Simulation summary

With DFT-LDA, we obtain for a gallium-on-silicon substitution (Ga<sub>Si</sub>) in magnesium orthosilicate (Mg<sub>2</sub>SiO<sub>4</sub>) (space group Cmc2<sub>1</sub>, #36) (1 in 6) (remark: doubtful: the moment doesn't fit the electron count, so bands are partly filled on this k-mesh) a theoretical largest energy gap near the Fermi level of 4.639 eV and a theoretical energy gap between occupied and unoccupied states of 0.000 eV. Experiment gives undoped Mg2SiO4 (forsterite, Pnma) a band gap of 8.7 eV (300 K, normal-incidence specular reflectance).

Calculations on Pt substituting for Rh in BiRhF6 (space group R-3) (1 in 4) with hybrid DFT (HSE06) yield a theoretical largest energy gap near the Fermi level of 2.085 eV, a theoretical energy gap between occupied and unoccupied states of 2.085 eV, a total spin magnetic moment of the cell of 1 Bohr magnetons and a highest spin magnetic moment among all atomic sites of 0.631 Bohr magnetons.

Calculations on AgInSe<sub>2</sub>O<sub>8</sub> (space group C2/m, #12) with GW (G₀W₀@r²SCAN) yield a theoretical largest energy gap near the Fermi level of 3.986 eV and a theoretical energy gap between occupied and unoccupied states of 3.986 eV.

With LDA+U, we obtain for a sulfur-on-fluorine substitution (S<sub>F</sub>) (site 1 of 3) in NiBiF<sub>5</sub> (space group C2/c, #15) (1 in 20) (remark: not the ground state) a theoretical largest energy gap near the Fermi level of 2.047 eV and a theoretical energy gap between occupied and unoccupied states of 0.201 eV.

With hybrid DFT (HSE06), we obtain for a neutral Al-on-Sc antisite in YSc2AlN4 (space group R-3m) (32-atom cell) a theoretical largest energy gap near the Fermi level of 1.307 eV and a theoretical energy gap between occupied and unoccupied states of 1.307 eV.

With hybrid DFT (HSE06), we obtain for a tin-on-silicon substitution (Sn<sub>Si</sub>) (site 3 of 7) in Ge<sub>5</sub>Si<sub>7</sub> (space group Pm, #6) (1 in 14) a theoretical largest energy gap near the Fermi level of 1.003 eV and a theoretical energy gap between occupied and unoccupied states of 1.003 eV.

Calculations on a nitrogen-on-oxygen substitution (N<sub>O</sub>) (next to 3 Lu) in Y<sub>2</sub>LuScO<sub>6</sub> (space group P-6m2, #187) (1 in 18) with hybrid DFT (HSE06) (remark: doubtful) yield a theoretical largest energy gap near the Fermi level of 2.634 eV.

Calculations on a neutral S interstitial in CaSO4 (space group P6422) (54-atom cell) with hybrid DFT (HSE06) yield a theoretical largest energy gap near the Fermi level of 4.581 eV and a theoretical energy gap between occupied and unoccupied states of 4.581 eV.

With DD-RSH-CAM, we obtain for an indium-on-manganese substitution (In<sub>Mn</sub>) in K<sub>2</sub>MnCl<sub>4</sub>Br<sub>2</sub> (space group I4/mmm, #139) (1 in 4) (remark: doubtful) a theoretical largest energy gap near the Fermi level of 2.919 eV.

Calculations on a selenium-on-chlorine substitution (Se<sub>Cl</sub>) in BaVO<sub>3</sub>Cl (space group Pnma, #62) (1 in 8) with DFT (r2SCAN) yield a theoretical largest energy gap near the Fermi level of 0.953 eV and a theoretical energy gap between occupied and unoccupied states of 0.953 eV.

Calculations on titanite-type CaGe2O5 (space group C2/c) with r²SCANh yield a theoretical largest energy gap near the Fermi level of 4.496 eV and a theoretical energy gap between occupied and unoccupied states of 4.496 eV.

With hybrid DFT (HSE06), we obtain for a neutral lithium interstitial defect (Li<sub>i</sub>) in RbHg<sub>2</sub>F<sub>5</sub> (space group Immm, #71) (32-atom cell) a theoretical largest energy gap near the Fermi level of 2.883 eV and a theoretical energy gap between occupied and unoccupied states of 0.000 eV.

With hybrid DFT (HSE06), we obtain for magnesium metasilicate ilmenite a theoretical largest energy gap near the Fermi level of 8.138 eV and a theoretical energy gap between occupied and unoccupied states of 8.138 eV. In the lab, MgSiO3 (enstatite, Pbca) shows a band gap of 8.8 eV (300 K, normal-incidence specular reflectance).

Calculations on a neutral missing oxygen atom (v<sub>O</sub>) in Hg<sub>5</sub>O<sub>4</sub>Br<sub>2</sub> (space group Ibam, #72) (44-atom cell) with HISS yield a theoretical largest energy gap near the Fermi level of 2.078 eV and a theoretical energy gap between occupied and unoccupied states of 2.078 eV.

Calculations on Cu substituting for Ge in a sheet of GeS (1 in 16) with hybrid DFT (HSE06) yield a theoretical largest energy gap near the Fermi level of 2.353 eV, a theoretical energy gap between occupied and unoccupied states of 0.739 eV, a total spin magnetic moment of the cell of 1 Bohr magnetons and a highest spin magnetic moment among all atomic sites of 0.391 Bohr magnetons.

With DFT (r2SCAN), we obtain for Ba<sub>2</sub>BiNbO<sub>6</sub> (space group C2/c, #15) a theoretical largest energy gap near the Fermi level of 2.522 eV and a theoretical energy gap between occupied and unoccupied states of 2.522 eV. Measurements on Ba2BiNbO6 (double perovskite, R-3) find a band gap of 2.8 eV (film, 300 K, UV-vis-NIR absorption).